r²SCAN gives C3 Cl2 Zr4 in P-3m1, #164 an energy of formation of -1.41 eV per atom.

r²SCAN+rVV10 gives Cl6 K2 Th1 in Pbcn, #60 a density of 3.50 g/cm³, an energy above competing phases of 6 meV/atom and a cohesive energy of 4.27 eV/atom.

r²SCAN predicts that ScZrNi in Fmmm has an energy of formation of -0.27 eV per atom.

r²SCANh gives Ca2 H2 Te1 in P-3m1, #164 a theoretical band gap of 2.16 eV.

r²SCAN+rVV10, for the best-conducting or the mean polarisation gives Bi3 Sr4 Te1 in Im-3m, #229 (remark: above a zero of ε1 at 1.77 eV that is too damped to count) an energy of the lowest plasmon for the best-conducting or the mean polarisation of 10.51 eV.

r²SCAN gives the (11-22) surface of Mg2Zn3Ga in P63/mmc a surface energy of 0.83 J/m².

r²SCAN predicts that the (100) face of Rh2 Y2 Zr3 in C2/c, #15 has a work function of 2.56 eV.

When As1 Zn1 (Pbca) is measured, the thermal conductivity is 2 W/(m K) (295 K, total conductivity measured at 2-400 K). Boltzmann equation in r²SCAN gives As1 Zn1 in Pbca, #61 (temperature: 300) a mean lattice thermal conductivity at 300 K by the Boltzmann equation in r2SCAN of 3.37 W/(m K), a lattice thermal conductivity in its worst direction at 300 K by the Boltzmann equation in r2SCAN of 2.90 W/(m K), a ratio of the best direction's lattice thermal conductivity to the worst's at 300 K by the Boltzmann equation in r2SCAN of 1.25, a mean width of the phonons, as a share of their frequency, at 300 K by the Boltzmann equation in r2SCAN of 3.89 % and a share of the lattice thermal conductivity that is tunnelling between modes at 300 K by the Boltzmann equation in r2SCAN of 6.07 %.

r²SCAN predicts that O6 Sc5 in C2/m, #12 has a width of the clear window above the lowest plasmon of 2.54 eV, a width of the hyperbolic range of photon energy of 0.00 eV, a chroma C* of 29, a lightness L* of 86, a redness a* of -6 and a yellowness b* of 29.

r²SCAN gives Na1 O2 Tl1 in R-3m, #166 a net moment of 0.00 μB per atom.

r²SCAN+U predicts that Cr1 O4 Ta1 in P2/m, #10 has a density of 6.94 g/cm³ and an energy above competing phases of 103 meV/atom.

HSE predicts that dimorphite (As$_4$S$_3$) has a theoretical band gap of 2.78 eV.